{"compound": "monoclinic PbTeO3", "space_group": "P21/c", "method": "PBEsol", "calculated smallest direct gap [eV]": 2.711}
{"compound": "tetragonal Ta3Nb2Rh", "space_group": "P4/mmm", "method": "MS-PBEl", "remark": "doubtful: it includes the strain energy of another functional's geometry", "formation energy [eV per atom]": -0.2}
{"compound": "cubic Co7Pt", "space_group": "Fm-3m", "system": "under biaxial strain of +3% in the (001) plane, other dimensions fixed", "method": "PBEsol", "mean distance to the nearest neighbour [Å]": 2.549, "shortest distance from Pt to its first shell of neighbours [Å]": 2.549, "longest distance from Pt to its first shell of neighbours [Å]": 2.586}
{"compound": "tetragonal In3P2As", "space_group": "P-4m2", "system": "22% unlike-species pairs, P-4m2 ordering", "method": "r²SCAN", "volume [Å³ per atom]": 27}
{"compound": "Sr3Sc2HfO9", "space_group": "P-3m1", "method": "PBEsol", "density of states within about 0.4 eV of the Fermi level [states/eV per atom]": 0.721}
{"compound": "orthorhombic CaMnO2", "space_group": "Pmmn", "system": "pressure: 2 GPa", "method": "PBEsol+SOC", "net magnetic moment [μB per atom]": 1.2}
{"compound": "corundum-type V2O3", "method": "r²SCAN", "calculated band gap [eV]": 0.0, "lab value": "V2O3 (C2/c): band gap 0.6 eV (at an unstated temperature)"}
{"compound": "tetragonal V4N3", "space_group": "I4/mmm", "method": "r²SCAN", "density of states within about 0.2 eV of the Fermi level [states/eV per atom]": 0.577}
{"compound": "C6H9N3S2", "space_group": "P21", "system": "at 1 GPa", "method": "rVV10", "lattice constant a [Å]": 5.918, "lattice constant b [Å]": 6.905, "lattice constant c [Å]": 10.18, "density [g/cm³]": 1.496, "mean distance to the nearest neighbour [Å]": 1.185, "shortest distance from C to its first shell of neighbours [Å]": 1.084}
{"compound": "monoclinic MnCo2Pt8", "space_group": "C2/m", "method": "PBEsol", "volume [Å³ per atom]": 14}
{"compound": "monoclinic ScInS3", "space_group": "P2/m", "method": "HSE06", "calculated band gap [eV]": 1.7}
{"compound": "Sc3InGa2Al4N10", "space_group": "C2", "method": "DD-RSH-CAM", "calculated smallest direct gap [eV]": 4.255}
{"compound": "monoclinic SrMg4O5", "space_group": "C2/m", "system": "+1.5% (001) biaxial strain", "method": "PET-OMat-S (machine-learned potential)", "energy relative to the unstrained cell [meV/atom]": 3.209, "mean in-plane stress, positive in tension [GPa]": 2.881}
{"compound": "orthorhombic B5PBi2Sb2", "space_group": "Imm2", "method": "PET-OMAD-S (machine-learned potential)", "volume [Å³ per atom]": 17}
{"compound": "triclinic FeTeCl7", "space_group": "P1", "method": "vdW-DF2", "net magnetic moment [μB per atom]": 0.6}
{"compound": "cubic Mg2FeH6", "space_group": "Fm-3m", "method": "PBEsol", "onset of strong absorption (10 per μm) [eV]": 3.073, "reflectance at 589 nm [%]": 19.97, "refractive index at 589 nm": 2.616, "extinction coefficient at 589 nm": 0.003, "refractive index at 193 nm": 2.637, "extinction coefficient at 193 nm": 1.562}
{"compound": "Cs2KGaF6", "space_group": "Fm-3m", "system": "+3% uniaxial strain along [001], other dimensions held", "method": "HSE06", "mean distance to the nearest neighbour [Å]": 2.252, "shortest distance from Ga to its first shell of neighbours [Å]": 1.916, "longest distance from Ga to its first shell of neighbours [Å]": 1.932}
{"compound": "orthorhombic RuNb3CrN5", "space_group": "Imm2", "method": "HSE06", "largest spin moment on one atom [μB]": 2.945}
{"compound": "tetragonal MnFeGe2", "space_group": "P4/mmm", "system": "-1.5% (100) biaxial strain", "method": "LDA", "net magnetic moment [μB per atom]": 0.1}
{"compound": "tetragonal CsRbBa2P2", "space_group": "P-4m2", "method": "r²SCAN", "elastic Debye temperature [K]": 128.9}
{"compound": "Mg3Cd2ZnTe6", "space_group": "P-4m2", "system": "+1% uniaxial strain along [001]", "method": "r²SCAN", "volume [Å³ per atom]": 33}
{"compound": "LiBrF6", "space_group": "R-3m", "method": "r²SCAN", "remark": "doubtful", "mean electron effective mass [electron masses]": 2.26}
{"compound": "rhombohedral Sc2CF2", "space_group": "R-3m", "method": "SevenNet-l3i5+D3(BJ) (machine-learned potential)", "formation energy [eV per atom]": -2.5}
{"compound": "Y6ScGaN8", "space_group": "P2/m", "system": "+3% biaxial strain in the (001) plane, other dimensions held", "method": "PBEsol", "remark": "doubtful: the gap is so narrow that the bands may be inverted", "hole mass (harmonic mean over directions) [m_e]": 0.373}
{"compound": "triclinic C13H6Se12", "space_group": "P-1", "system": "lattice fixed to that of C13H6S12", "method": "TM", "density of states within about 0.4 eV of the Fermi level [states/eV per atom]": 0.065}
{"compound": "trigonal HfVBr6", "space_group": "P-31m", "system": "parallel magnetic moments", "method": "LDA", "net magnetic moment [μB per atom]": 0.3}
{"compound": "trigonal HfMo3V2N6", "space_group": "P3m1", "method": "PBEsol+DMFT", "largest lasting moment of a d shell in the paramagnet [μB]": 0.422, "largest instantaneous moment of a d shell [μB]": 1.779, "mass enhancement of the quasiparticles": 1.357}
{"compound": "monoclinic LuAgTeSe", "space_group": "P2/m", "method": "r²SCAN", "remark": "doubtful", "mean electron effective mass [electron masses]": 0.44}
{"compound": "trigonal LuAgMo2O8", "space_group": "P-3m1", "system": "pressure: 20 GPa", "method": "N12-SX", "calculated smallest direct gap [eV]": 3.919, "lab value": "LuAgMo2O8 (scheelite-type, I41/a) at ambient pressure: band gap 3.08 eV"}
{"compound": "orthorhombic Ga2Te3", "space_group": "Fmm2", "method": "r2SCAN+D3(BJ)", "density [g/cm³]": 6.103, "mean distance to the nearest neighbour [Å]": 2.709, "lattice constant a [Å]": 3.875, "lattice constant b [Å]": 20.72, "lattice constant c [Å]": 7.080, "mean distance from the Ga site to its 6 nearest neighbours [Å]": 2.925, "lab value": "Ga2Te3 (α, F-43m): density 5.57 g/cm³ (300 K)"}
{"compound": "rhombohedral AgCu3S2", "space_group": "R-3m", "method": "r²SCAN", "volume [Å³ per atom]": 16}
{"compound": "FeAgCu2", "space_group": "I-4m2", "method": "LDA", "elastic constant C12 [GPa]": 156.0, "elastic constant C13 [GPa]": 157.7, "elastic constant C33 [GPa]": 206.5, "elastic constant C44 [GPa]": 87.25, "largest spin moment on one atom [μB]": 2.691, "magnetocrystalline anisotropy (positive for an easy axis) [meV/atom]": 0.156}